AlTaC2 in P4/mmm by DFT-PBEsol -> Debye temperature Θ_D from the average sound velocity 663.8 K
La2ScAlO6 in Fm-3m, same cell size and shape as La2FeAlO6 by DFT-PBE -> computed lowest direct bandgap 3.386 eV
Fe3Cu5 in P4mm by DFT-PBE -> magnetic moment 0.99 μ_B/atom
CuAlTi2O6 in R3 by DFT-PBE -> mean atomic volume 10.1 A^3/atom
LaGa2 in P6/mmm, same cell size and shape as LaCu2 by DFT-PBE -> density of states within about 0.2 eV of the Fermi energy 0.614 states/eV per atom, avg. Fermi velocity v_F 4.374 10⁵ m/s
CoNi2Si6 in Immm, -1.5% (001) biaxial strain by MACE-MPA-0 (machine-learned potential) -> mean atomic volume 13.0 A^3/atom
CrSi2-type HfSn2, +2.4% (0001) biaxial strain by PET-OMat-S (machine-learned potential) -> strain energy 10.95 meV/atom, ⟨σ_∥⟩ (tension positive) 2.983 GPa
ordered BaZr0.5Ti0.5O3 in Fm-3m, +3% (001) biaxial strain by DFT-PBE -> mass density 5.802 g cm⁻³, mean nearest-neighbour distance 2.212 Å, distance from oxygen to the closest atom in its first coordination shell 1.954 Å, maximum distance from O to its first-shell neighbors 2.170 Å, lattice strain perpendicular to the (001) planes -1.732 %
Na2RuO3 in C2/m by DFT-PBEsol -> density of states within about 0.4 eV of the Fermi energy 0.434 states/eV per atom, spin polarisation near the Fermi level -43.11 %, largest atomic spin magnetic moment 1.388 μ_B
AgCuSn in I4mm by PET-OMAD-S (machine-learned potential) -> lowest optical phonon frequency at Γ (imaginary shown as negative) 92.72 cm⁻¹
ordered Ga0.2Al0.8P in I-4m2 by DFT-PBE -> lowest optical phonon frequency at Γ (imaginary shown as negative) 87.22 cm⁻¹, relative permittivity ε_r (electronic contribution, averaged over directions) 8.609, isotropically averaged refractive index n(λ → ∞) 2.934
beta-MgCl2 in P-3m1, +1% biaxial strain in the (0001) plane by PET-OMat-S+D3(BJ) (machine-learned potential) -> lowest optical phonon frequency at Γ (imaginary shown as negative) 158.7 cm⁻¹
Mn3Fe5 in Cmm2, under 9 GPa by DFT-PBEsol -> mean atomic volume 10.3 A^3/atom
VN in Fm-3m by GFN1-xTB (tight binding) -> mean atomic volume 8.3 A^3/atom; vs observed: volume = 8.79 Å³/atom (diffraction)
LiF in Fm-3m, -0.5% [001] uniaxial strain by MACE-MPA-0 (machine-learned potential) -> strain energy 0.063 meV/atom, uniaxial stress σ (positive in tension) -0.474 GPa
In6PAs2Sb3 in P3m1 by PET-OMat-S (machine-learned potential) -> elastic constant C44 18.62 GPa, VRH Poisson's ratio 0.296, Vickers hardness H_V from an empirical formula 3.007 GPa, longitudinal sound speed in the polycrystalline material 3.612 km/s, polycrystalline transverse sound velocity 1.945 km/s, Debye temperature Θ_D from the average sound velocity 202.7 K
ordered HgS0.5Se0.5 in P63mc by DFT-PBE -> bulk modulus B 46 GPa
ordered Cd0.6Zn0.4S in I4/mmm by DFT (LDA) -> mean atomic volume 17.8 A^3/atom
NaLiCl2 in P4/mmm by DFT-PBE (remark: without LO-TO splitting) -> highest optical phonon frequency at Γ 231 cm⁻¹
Ca2ScAsO6 in I4/m by CHGNet 0.3.0+D3(BJ) (machine-learned potential) -> lowest optical phonon frequency at Γ (imaginary shown as negative) -64.04 cm⁻¹
hexagonal K3Bi in P63/mmc by DFT-HSE06 -> computed band gap E_g 0.54 eV
In5Al3N4P4 in P3m1, +2% biaxial strain in the (0001) plane by DFT-PBE -> unit-cell edge length a 3.822 Å, cell parameter along the c axis 24.44 Å, mass density 4.486 g cm⁻³, mean nearest-neighbour distance 2.230 Å, distance from indium to the closest atom in its first coordination shell 2.182 Å, maximum distance from In to its first-shell neighbors 2.476 Å
nisbite (NiSb2) by DFT-PBE -> mean atomic volume 21.6 A^3/atom; vs observed: volume = 19.00 Å³/atom (diffraction)
L10 NiZn in P4/mmm, -0.8% (001) biaxial strain by PET-OMAD-S (machine-learned potential) -> lowest optical phonon frequency at Γ (imaginary shown as negative) 217.8 cm⁻¹
SnSi3CGe3 in Cm by DFT-PBE (remark: doubtful: it includes the strain energy of another functional's geometry) -> formation energy 0.19 eV atom⁻¹
CdIn2Se2Te2 in C2, +3% [100] uniaxial strain, lateral dimensions fixed by DFT (LDA) -> hole effective mass m_h* harmonically averaged over directions 0.153 m0, strain energy 5.758 meV/atom, uniaxial stress σ (positive in tension) 2.004 GPa
AlGa2SbAs2 in P3m1, +3% biaxial strain in the (10-10) plane, other dimensions held by PET-MAD-S 1.6 (machine-learned potential) -> strain energy 19.36 meV/atom, ⟨σ_∥⟩ (tension positive) 3.926 GPa
Cr2WMoN4 in P3m1, -2.4% biaxial strain in the (0001) plane by DFT-PBEsol (remark: doubtful) -> unit-cell edge length a 2.707 Å, cell parameter along the c axis 21.82 Å, mass density 10.55 g cm⁻³, mean nearest-neighbour distance 2.047 Å, distance from molybdenum to the closest atom in its first coordination shell 2.138 Å, maximum distance from Mo to its first-shell neighbors 2.197 Å
ordered Sn0.25Ge0.75 in P3m1, +1% (11-20) biaxial strain by DFT (LDA) -> density of states within about 0.2 eV of the Fermi energy 0.096 states/eV per atom, strain energy 1.881 meV/atom, ⟨σ_∥⟩ (tension positive) 1.318 GPa
Fe3Co2Ni in P4/mmm by DFT (LDA) -> magnetic moment 2.03 μ_B/atom
PtCu3 in Pm-3m, same cell size and shape as PtNi3 by SevenNet-l3i5 (machine-learned potential) -> longitudinal sound speed in the polycrystalline material 5.155 km/s, polycrystalline transverse sound velocity 2.341 km/s, Debye temperature Θ_D from the average sound velocity 341.8 K
NaBaZrNbO6 in F-43m by SevenNet-l3i5 (machine-learned potential) -> formation energy -2.81 eV atom⁻¹